Simulation summary

trigonal GaIn5N6 (space group P3m1, no. 156), +3% isotropic strain within the (11-20) plane
functional: PBE
unit cell dimension a: 3.585 Å
unit-cell edge length c: 17.68 Å
calculated density: 6.309 g/cm3
mean nearest-neighbour distance: 2.147 Å
minimum first-shell distance around In: 2.183 Å
distance from indium to the furthest atom in its first coordination sphere: 2.249 Å

filled skutterudite Co4SnSb12
functional: PBE
unit cell dimension a: 9.193 Å

tetragonal Ba2TiVO6 (space group P4/mmm, no. 123), +3% strain applied along the [001] axis
functional: r2SCAN
unit cell dimension a: 3.928 Å
unit-cell edge length c: 8.209 Å
calculated density: 6.156 g/cm3
mean nearest-neighbour distance: 2.141 Å
minimum first-shell distance around V: 1.964 Å
distance from vanadium to the furthest atom in its first coordination sphere: 2.038 Å

tetragonal CuGaBTe4 (space group I-4, no. 82), -3% strain applied along the [001] axis
functional: PBE
unit cell dimension a: 5.585 Å
unit-cell edge length c: 11.70 Å
calculated density: 5.956 g/cm3
mean nearest-neighbour distance: 2.388 Å
minimum first-shell distance around Te: 2.295 Å
distance from tellurium to the furthest atom in its first coordination sphere: 2.664 Å

tetragonal V5CrRu10B4 (space group P4/m, no. 83)
functional: PBE
unit cell dimension a: 9.174 Å
unit-cell edge length c: 2.901 Å

monoclinic Sr3NiSi2O8 (space group C2/c, no. 15)
functional: PBE+U
unit cell dimension a: 9.530 Å
lattice parameter b: 5.499 Å
unit-cell edge length c: 14.03 Å
interaxial angle β in the conventional cell: 90.70 degrees

2H-gallium antimonide, -0.5% strain applied along the [0001] axis
functional: PBE
unit cell dimension a: 4.384 Å
unit-cell edge length c: 7.184 Å
calculated density: 5.317 g/cm3
mean nearest-neighbour distance: 2.687 Å
minimum first-shell distance around Ga: 2.687 Å
distance from gallium to the furthest atom in its first coordination sphere: 2.692 Å
experiment: unstrained GaSb (zincblende, F-43m): density 5.62 g/cm³

hexagonal YNbSe2Te2 (space group P-6m2, no. 187), under an applied pressure of 2 GPa
functional: r2SCAN+D3(BJ)
unit cell dimension a: 3.855 Å
unit-cell edge length c: 12.18 Å
calculated density: 6.303 g/cm3
mean nearest-neighbour distance: 2.801 Å
minimum first-shell distance around Te: 2.817 Å
distance from tellurium to the furthest atom in its first coordination sphere: 2.817 Å

SrAgBi (space group P63/mmc)
functional: PBE
unit cell dimension a: 4.944 Å
unit-cell edge length c: 8.781 Å
calculated density: 7.226 g/cm3
mean nearest-neighbour distance: 3.103 Å
experiment: a = 4.876, c = 8.48 Å (diffraction)

trigonal Mo2Se3Te (space group P3m1, no. 156), P3m1 chemical order, 6% hetero-pairs
functional: PBE+D3(BJ)
unit cell dimension a: 3.327 Å
unit-cell edge length c: 12.94 Å
calculated density: 7.449 g/cm3
mean nearest-neighbour distance: 2.559 Å

orthorhombic Sb2V2P3Cl3 (space group Pmm2, no. 25)
functional: PBEsol
unit cell dimension a: 3.393 Å
lattice parameter b: 9.031 Å
unit-cell edge length c: 7.027 Å
calculated density: 4.200 g/cm3
mean nearest-neighbour distance: 2.377 Å
minimum first-shell distance around Sb: 2.640 Å

Li2SrSiO4 (space group P3121)
functional: PBEsol
unit cell dimension a: 5.012 Å
unit-cell edge length c: 12.42 Å
calculated density: 3.569 g/cm3
mean nearest-neighbour distance: 1.833 Å
minimum first-shell distance around Li: 1.931 Å
distance from lithium to the furthest atom in its first coordination sphere: 2.005 Å
experiment: a = 5.023, c = 12.457 Å

trigonal GeZnO2 (space group P3m1, no. 156), under an applied pressure of 10 GPa
functional: PBEsol
unit cell dimension a: 3.022 Å
unit-cell edge length c: 18.31 Å
calculated density: 5.849 g/cm3
mean nearest-neighbour distance: 1.971 Å
⟨d⟩ from the Ge site to its 4 NNs: 2.127 Å

HfZrO4 (space group P-4m2), -1.6% biaxial strain in the (110) plane
functional: PBEsol
unit cell dimension a: 3.553 Å
unit-cell edge length c: 5.072 Å
calculated density: 8.660 g/cm3
mean nearest-neighbour distance: 2.068 Å
minimum first-shell distance around Hf: 2.063 Å
distance from hafnium to the furthest atom in its first coordination sphere: 2.063 Å

SnGeSc4Te8 (space group C222)
functional: PBE
unit cell dimension a: 8.445 Å
lattice parameter b: 11.87 Å
unit-cell edge length c: 8.450 Å
calculated density: 5.458 g/cm3
mean nearest-neighbour distance: 2.907 Å
minimum first-shell distance around Ge: 2.907 Å

orthorhombic WMo (space group Ama2, no. 40), +2.4% strain applied along the [010] axis
functional: r2SCAN
unit cell dimension a: 5.019 Å
lattice parameter b: 7.318 Å
unit-cell edge length c: 7.055 Å
calculated density: 14.34 g/cm3
mean nearest-neighbour distance: 2.594 Å
minimum first-shell distance around W: 2.539 Å

chalcopyrite zinc germanium phosphide (space group I-42d, no. 122), +0.5% strain applied along the [001] axis
functional: PBEsol
unit cell dimension a: 5.417 Å
unit-cell edge length c: 10.76 Å
calculated density: 4.205 g/cm3
mean nearest-neighbour distance: 2.337 Å
minimum first-shell distance around Ge: 2.334 Å
distance from germanium to the furthest atom in its first coordination sphere: 2.334 Å
experiment: unstrained ZnGeP2 (chalcopyrite, I-42d): a = 5.465, c = 10.708 Å (single crystal), density 4.17 g/cm³

Hf3Al3C5 (space group P63/mmc), -1% biaxial strain in the (0001) plane
functional: r2SCAN
unit cell dimension a: 3.285 Å
unit-cell edge length c: 27.52 Å
calculated density: 8.732 g/cm3
mean nearest-neighbour distance: 2.116 Å
minimum first-shell distance around C: 1.897 Å
distance from carbon to the furthest atom in its first coordination sphere: 2.337 Å

MgGeO3 (space group R32)
functional: PBEsol
unit cell dimension a: 5.012 Å
unit-cell edge length c: 13.36 Å
calculated density: 4.966 g/cm3
mean nearest-neighbour distance: 1.933 Å
minimum first-shell distance around Mg: 1.978 Å
distance from magnesium to the furthest atom in its first coordination sphere: 2.178 Å
experiment: MgGeO3 (ilmenite, R-3): density 4.97 g/cm³

trigonal HgZnSSe (space group P3m1, no. 156)
functional: PBE
unit cell dimension a: 4.120 Å
unit-cell edge length c: 27.43 Å
calculated density: 6.210 g/cm3
mean nearest-neighbour distance: 2.484 Å

rhombohedral GaBP2 (space group R3m, no. 160), -0.5% strain applied along the [0001] axis
functional: PBEsol
unit cell dimension a: 3.512 Å
unit-cell edge length c: 17.50 Å
calculated density: 3.797 g/cm3
mean nearest-neighbour distance: 2.065 Å
minimum first-shell distance around B: 1.951 Å
distance from boron to the furthest atom in its first coordination sphere: 2.113 Å

TaWC2 (space group R-3m)
functional: LDA
unit cell dimension a: 3.097 Å
unit-cell edge length c: 15.14 Å
calculated density: 15.41 g/cm3
mean nearest-neighbour distance: 2.182 Å
minimum first-shell distance around W: 2.177 Å
distance from tungsten to the furthest atom in its first coordination sphere: 2.177 Å

tetragonal Sc6HgAlC2 (space group P4/mmm, no. 123)
functional: PBEsol
unit cell dimension a: 4.461 Å
unit-cell edge length c: 8.990 Å
calculated density: 4.839 g/cm3
mean nearest-neighbour distance: 2.419 Å
minimum first-shell distance around Hg: 3.154 Å
distance from mercury to the furthest atom in its first coordination sphere: 3.180 Å

hexagonal Zr2PbO3 (space group P-6m2, no. 187), under an applied pressure of 6 GPa
functional: PBEsol
unit cell dimension a: 3.088 Å
unit-cell edge length c: 9.785 Å
calculated density: 8.992 g/cm3
mean nearest-neighbour distance: 2.292 Å
minimum first-shell distance around Pb: 2.850 Å
distance from lead to the furthest atom in its first coordination sphere: 3.088 Å

rocksalt hafnium nitride (space group Fm-3m, no. 225)
functional: PBEsol
unit cell dimension a: 4.490 Å
calculated density: 14.12 g/cm3
mean nearest-neighbour distance: 2.245 Å
minimum first-shell distance around N: 2.245 Å
distance from nitrogen to the furthest atom in its first coordination sphere: 2.245 Å
experiment: a = 4.54 Å (rock-salt), density 13.6 g/cm³ (NaCl type)

monoclinic MgMnZnN3 (space group Cc, no. 9), -1.2% isotropic strain within the (100) plane
functional: PBE
unit cell dimension a: 9.806 Å
lattice parameter b: 5.553 Å
unit-cell edge length c: 5.118 Å
calculated density: 4.448 g/cm3
mean nearest-neighbour distance: 1.861 Å
minimum first-shell distance around Mg: 2.078 Å

orthorhombic CaPtO3 (space group Cmcm, no. 63), under an applied pressure of 4 GPa
functional: PBE
unit cell dimension a: 3.157 Å
lattice parameter b: 9.870 Å
unit-cell edge length c: 7.367 Å
calculated density: 8.194 g/cm3
mean nearest-neighbour distance: 2.087 Å
⟨d⟩ from the Ca site to its 2 NNs: 2.275 Å
experiment: CaPtO3 (Cmcm): a = 3.126, b = 9.92, c = 7.351 Å (on the paper's own axes)

orthorhombic molybdenum trioxide (space group Cmcm, no. 63), under an applied pressure of 1 GPa
functional: rev-vdW-DF2
unit cell dimension a: 3.763 Å
lattice parameter b: 14.02 Å
unit-cell edge length c: 3.748 Å
calculated density: 4.836 g/cm3
mean nearest-neighbour distance: 1.801 Å
minimum first-shell distance around O: 1.679 Å
experiment: MoO3 (Pnma) at ambient pressure: density 4.696 g/cm³ (299 K)

tetragonal CoNi3 (space group I4/mmm, no. 139), +3% strain applied along the [001] axis
functional: PBEsol
unit cell dimension a: 3.426 Å
unit-cell edge length c: 7.183 Å
calculated density: 9.260 g/cm3
mean nearest-neighbour distance: 2.422 Å
minimum first-shell distance around Co: 2.422 Å
distance from cobalt to the furthest atom in its first coordination sphere: 2.482 Å

monoclinic tin(IV) bromide (space group P21/c, no. 14)
functional: r2SCAN+D3(BJ)
unit cell dimension a: 10.29 Å
lattice parameter b: 6.943 Å
unit-cell edge length c: 10.40 Å
calculated density: 4.005 g/cm3
mean nearest-neighbour distance: 2.455 Å
interaxial angle β in the conventional cell: 102.0 degrees
experiment: a = 10.59, b = 7.1, c = 10.66 Å (diffraction, on the paper's own axes), density 3.7 g/cm³ (298 K)

monoclinic LuScTa2O8 (space group C2, no. 5), -1% isotropic strain within the (001) plane
functional: PBE
unit cell dimension a: 6.804 Å
lattice parameter b: 10.74 Å
unit-cell edge length c: 5.018 Å
calculated density: 8.464 g/cm3
mean nearest-neighbour distance: 1.959 Å
minimum first-shell distance around O: 1.875 Å

hexagonal MoNbSe4 (space group P-6m2, no. 187), under an applied pressure of 6 GPa
functional: PBE+D3(BJ)
unit cell dimension a: 3.278 Å
unit-cell edge length c: 12.02 Å
calculated density: 7.496 g/cm3
mean nearest-neighbour distance: 2.532 Å
minimum first-shell distance around Se: 2.513 Å
distance from selenium to the furthest atom in its first coordination sphere: 2.551 Å